Computed values

compound & space group & case & functional & remark & result & expt. \\
\hline
Cs$_2$H$_2$Te & C2/c & - & LDA & - & atomic volume 31.6 Å^3/atom & - \\
Pd-Au-Cu compound PdAuCu$_3$ & C2/c & - & HSE & doubtful: it includes the strain energy of another functional's geometry & heat of formation -0.15 eV atom⁻¹ & - \\
CsRbNiC$_2$ (cesium rubidium nickel carbide) & P$\bar{6}$m2 & - & r²SCAN & - & heat of formation 0.03 eV atom⁻¹ & - \\
InAu$_2$Sb (indium gold antimonide) & P4/mmm & +0.5% axial strain in the [100] direction & MN15-L & - & electronic DOS in a window of about ±0.2 eV centered on the Fermi energy 0.411 states/eV per atom; mean Fermi velocity ⟨v$_F$⟩ 10.47 10⁵ m/s & - \\
Ta-Nb-Al compound TaNbAl$_6$ & Cmmm & - & PET-OMAD-S (machine-learned potential) & - & speed of sound (shear waves, polycrystal) 3.859 km s⁻¹; Debye temperature (elastic) 508.1 K & - \\
TaNbCo4 & P-3m1 & P-3m1 order with 38% unlike pairs & MACE-MPA-0 (machine-learned potential) & - & heat of formation -0.19 eV atom⁻¹ & - \\
CsKCd$_2$As$_2$ (cesium potassium cadmium arsenide) & P3m1 & - & HSE & doubtful: the gap is so narrow that the bands may be inverted & harmonic average of the effective mass of holes over crystal directions 0.156 m_0 & - \\
Al$_5$P$_4$Sb & R3m & - & HSE & - & calculated E$_{gap}$ 0.57 eV & - \\
A15 Nb$_3$Sn & - & - & r2SCAN+SOC & - & atomic volume 18.6 Å^3/atom & volume 18.49 Å³/atom (diffraction) \\
Ca-Sn-Bi compound CaSn$_2$Bi$_2$ & R$\bar{3}$m & (10$\bar{1}$0) in-plane biaxial strain of -3%, no out-of-plane cell relaxation & LDA & - & calculated E$_{gap}$ 0.00 eV & - \\
CdS (cadmium sulfide) & R3m & - & r²SCAN & - & Hill shear modulus 16.96 GPa; isotropic Young's modulus in the Voigt–Reuss–Hill (VRH) scheme 46.52 GPa; stiffness matrix element C11 85.10 GPa; stiffness matrix element C12 51.79 GPa; stiffness matrix element C13 44.18 GPa & CdS (P63mc): Young's modulus 45 GPa; CdS (hexagonal, P63mc): shear modulus 15 GPa (293 K, polycrystal average from single-crystal data) \\
Mg$_3$Ga$_2$O$_6$ (magnesium gallium oxide) & R3m & - & SevenNet-l3i5 (machine-learned potential) & - & lowest optical phonon frequency at Γ (imaginary shown as negative) 62.98 cm^-1 & - \\
InB$_5$PSb$_5$ & P3m1 & - & HSE & - & calculated E$_{gap}$ 0.00 eV & - \\
Ru-Pt-Ni-Al compound Ru$_4$Pt$_2$NiAl$_7$ & C2/m & - & GGA-PBEsol & - & Debye temperature (elastic) 502.5 K & - \\
CoCrF$_6$ (cobalt chromium fluoride) & R$\bar{3}$ & - & r²SCAN & - & heat of formation -2.61 eV atom⁻¹ & - \\
BiAsSe$_3$ & R3m & - & r2SCAN+D3(BJ) & - & calculated E$_{gap}$ 0.58 eV & - \\
Al4Si2SeS & P1 & - & HLE16 & doubtful & harmonic average of the effective mass of holes over crystal directions 0.599 m_0 & - \\
GaAlSb2 & Pmm2 & - & PET-OMAD-S+D3(BJ) (machine-learned potential) & - & heat of formation -0.05 eV atom⁻¹ & - \\
Zn-Cu-Ag compound ZnCu$_2$Ag & P4/mmm & - & GGA-PBEsol & - & Debye temperature (elastic) 302.1 K & - \\
V-Ru-Co compound V$_5$Ru$_4$Co & P4/mmm & -2.25% isotropic strain within the (001) plane & GGA-PBEsol & - & atomic volume 12.7 Å^3/atom & - \\
Si & Ia-3 & - & GFN1-xTB (tight binding) & - & atomic volume 20.2 Å^3/atom & volume 18.26 Å³/atom (diffraction) \\
Zr-Ti-Mo-Zn compound ZrTi$_2$MoZn$_2$ & Cmmm & +1.5% axial strain in the [001] direction & r²SCAN & - & unit-cell parameter a 4.478 angstrom; lattice parameter b 13.29 angstrom; unit-cell edge length c 3.347 angstrom; density ρ 6.894 g/cm3; average distance from each atom to its closest neighbor 2.742 angstrom; shortest Zr–neighbor distance in the first coordination shell 2.795 angstrom & - \\
RuFeP$_4$ (ruthenium iron phosphide) & P2/m & - & r²SCAN & - & effective mass of electrons 1.15 m_0 & - \\
Li$_2$PbPH & Cmcm & - & LDA & doubtful: it includes the strain energy of another functional's geometry & heat of formation -0.27 eV atom⁻¹ & - \\
Mo$_2$Re$_2$SSe$_7$ & Cm & - & rev-vdW-DF2 & - & electronic DOS in a window of about ±0.4 eV centered on the Fermi energy 0.193 states/eV per atom & - \\
MgCrCo$_2$B$_4$ (magnesium chromium cobalt boride) & Pmmm & - & SevenNet-0 (machine-learned potential) & - & lowest optical phonon frequency at Γ (imaginary shown as negative) 125.9 cm^-1 & - \\
BaSc4O7 & Pmmn & - & GGA-PBEsol & - & median energy of optical transitions 7.822 eV & - \\
LaFeO$_3$ (lanthanum iron oxide) & R$\bar{3}$c & up-up-down-down magnetic structure & PBEsol+U & - & maximum local spin moment 3.865 μB & LaFeO3 (orthorhombic perovskite, Pnma): ordered moment 3.9 μB (for Fe) \\
NbF$_4$ (niobium fluoride) & I4/mmm & +2% isotropic strain within the (001) plane & r2SCAN+D3(BJ) & - & atomic volume 13.6 Å^3/atom & - \\
Ni$_2$Mn$_3$GaO$_8$ (nickel manganese gallium oxide) & P2/c & - & PBE+U & - & maximum local spin moment 3.880 μB & - \\
Ga$_4$Al$_3$InAs$_6$Sb$_2$ & Cm & - & GGA-PBEsol & doubtful: the gap is so narrow that the bands may be inverted & effective mass of electrons 0.04 m_0 & - \\
Sr$_2$AuCuP$_2$ (strontium gold copper phosphide) & P$\bar{6}$m2 & - & LAK & - & calculated E$_{gap}$ 0.00 eV & - \\